{"formula": "hexagonal CdAl₃", "sg": "P6̄m2", "xc": "LDA", "remark": "doubtful", "density of states within about 0.2 eV of the Fermi level [states/eV per atom]": 0.303, "mean Fermi velocity [10⁵ m/s]": 10.86}
{"formula": "tetragonal Sr₂TiSnO₆", "sg": "P4/mmm", "case": "under 9 GPa pressure", "xc": "B3LYP", "theoretical band gap [eV]": 4.95}
{"formula": "orthorhombic ordered Zr₀.₅Ti₀.₅O₂", "sg": "Cmmm", "case": "uniaxial strain ε = -1.5% along [001]", "xc": "rigid-ion Morse (force field)", "energy relative to the unstrained cell [meV/atom]": 2.833, "uniaxial stress, positive in tension [GPa]": -5.233}
{"formula": "orthorhombic Na₄Au₂SbAs", "sg": "Amm2", "case": "biaxial ε∥ = +0.75%, (100) plane", "xc": "GGA-PBEsol", "theoretical band gap [eV]": 0.32}
{"formula": "monoclinic PbPtCo₂O₄", "sg": "P2/m", "xc": "GGA-PBE", "volume [Å³/atom]": 11.9}
{"formula": "ZrPtS4", "sg": "P2/m", "case": "-1.6% biaxial strain in the (100) plane", "xc": "PBE+D3(BJ)", "lowest optical phonon at the zone centre (negative if imaginary) [cm⁻¹]": -118.2}
{"formula": "orthorhombic VNbO₄", "sg": "Cmmm", "case": "biaxial ε∥ = +2%, (010) plane", "xc": "PBE+rVV10L", "net magnetic moment [μB/atom]": 0.31}
{"formula": "trigonal PdAu₆AgIn₂", "sg": "P3m1", "case": "under 1 GPa pressure", "xc": "vdW-DF2", "theoretical band gap [eV]": 0.00}
{"formula": "GaBP2", "sg": "R3m", "case": "+2% biaxial strain in the (0001) plane", "xc": "GGA-PBE", "strain normal to the (0001) plane [%]": -0.641}
{"formula": "SnSb₂S₂Te₂", "case": "2D slab", "xc": "HSE06@PBE", "remark": "doubtful: the k-points may have missed a band edge, or a crossing of bands", "ionization energy [eV]": 5.15}
{"formula": "Sr2SnZrO6", "sg": "Amm2", "case": "at 8 GPa", "xc": "GGA-PBE", "mean electron effective mass [m_e]": 0.33}
{"formula": "orthorhombic Pb₂Hg₃SeTe₄", "sg": "Imm2", "xc": "PET-MAD-S 1.6 (machine-learned potential)", "volume [Å³/atom]": 37.3}
{"formula": "cubic ordered InAs₀.₇₅P₀.₂₅", "sg": "P4̄3m", "case": "biaxial ε∥ = +0.8%, (001) plane", "xc": "GGA-PBE", "lowest optical phonon at the zone centre (negative if imaginary) [cm⁻¹]": 50.96}
{"formula": "silicon-XII", "case": "under 2.5 GPa pressure", "lab value": "Si (Fd-3m) at ambient pressure: highest zone-centre phonon 520 cm⁻¹ (Raman scattering)", "xc": "SCC-DFTB (tight binding)", "remark": "without LO-TO splitting", "highest zone-center phonon frequency [cm-1]": 494}
{"formula": "orthorhombic Fe₂OSe", "sg": "Cmmm", "xc": "optB86b-vdW+U", "net magnetic moment [μB/atom]": 0.00}
{"formula": "tetragonal NbRu", "sg": "P4/mmm", "lab value": "volume 15.21 Å³/atom (diffraction)", "xc": "r²SCAN", "volume [Å³/atom]": 16.0}
{"formula": "cubic Cd₄SnSiO₈", "sg": "F4̄3m", "xc": "GGA-PBE", "bulk modulus [GPa]": 131}
{"formula": "monoclinic SnWO₅", "sg": "Cc", "xc": "HSE06@PBE", "theoretical band gap [eV]": 3.47}
{"formula": "rhenium ditelluride", "case": "2D slab", "xc": "GGA-PBEsol", "work function [eV]": 3.85}
{"formula": "tetragonal KAlTe₂", "sg": "I4/mcm", "case": "biaxial ε∥ = +1%, (001) plane", "xc": "GGA-PBEsol", "static dielectric constant": 9.9}
{"formula": "rhombohedral AgScF₄", "sg": "R3̄m", "xc": "SevenNet-l3i5 (machine-learned potential)", "lowest optical phonon at the zone centre (negative if imaginary) [cm⁻¹]": 73.68}
{"formula": "monoclinic Ga₂AlN₃", "sg": "Cc", "case": "biaxial ε∥ = -1%, (001) plane", "xc": "GGA-PBE", "longest distance from Al to its first shell of neighbours [Å]": 1.906, "strain normal to the (001) plane [%]": 0.393}
{"formula": "tetragonal silica", "sg": "I4̄", "case": "biaxial ε∥ = +1.5%, (110) plane", "lab value": "unstrained SiO2 (phase not stated): density 2.6 g/cm³ (298 K)", "xc": "GGA-PBE", "lattice constant c [Å]": 5.163, "density [g/cm³]": 1.952, "mean distance to the nearest neighbour [Å]": 1.624, "shortest distance from O to its first shell of neighbours [Å]": 1.621, "longest distance from O to its first shell of neighbours [Å]": 1.628, "strain normal to the (110) plane [%]": -0.209}
{"formula": "trigonal GaB₅N₃P₃", "sg": "P3m1", "xc": "r²SCAN+D3(BJ)", "remark": "doubtful: the k-mesh, or the interpolation on it, may be too coarse", "density of states within about 0.4 eV of the Fermi level [states/eV per atom]": 0.092}
{"formula": "monoclinic Ga₂NP", "sg": "Cm", "case": "uniaxial strain ε = +0.5% along [001]", "xc": "PET-OMAD-S (machine-learned potential)", "volume [Å³/atom]": 15.4}
{"formula": "CrHfCN", "sg": "Cm", "xc": "MACE-MPA-0 (machine-learned potential)", "volume [Å³/atom]": 10.0}
{"formula": "α-nickel(II) sulfide", "sg": "P6₃/mmc", "lab value": "formation enthalpy -92.8 kJ/mol, or -0.481 eV/atom (NiAs type, 298 K)", "xc": "SevenNet-0 (machine-learned potential)", "formation energy [eV/atom]": -0.27}
{"formula": "monoclinic ordered Sn₀.₂Ge₀.₄Si₀.₄", "sg": "Cm", "xc": "GFN1-xTB (tight binding)", "volume [Å³/atom]": 24.6}
{"formula": "rhombohedral ordered Cd₀.₇₅Hg₀.₂₅Se", "sg": "R3̄m", "xc": "PET-OMat-S (machine-learned potential)", "volume [Å³/atom]": 24.0}
{"formula": "orthorhombic BaSrZr₂O₆", "sg": "Pmm2", "xc": "GGA-PBEsol", "remark": "doubtful", "hole mass (harmonic mean over directions) [m_e]": 1.319}
{"formula": "hexagonal HfCoB", "sg": "P6̄2m", "xc": "GGA-PBEsol", "volume [Å³/atom]": 11.5}
{"formula": "monoclinic BaSn₃O₄", "sg": "Cm", "xc": "LDA", "volume [Å³/atom]": 17.2}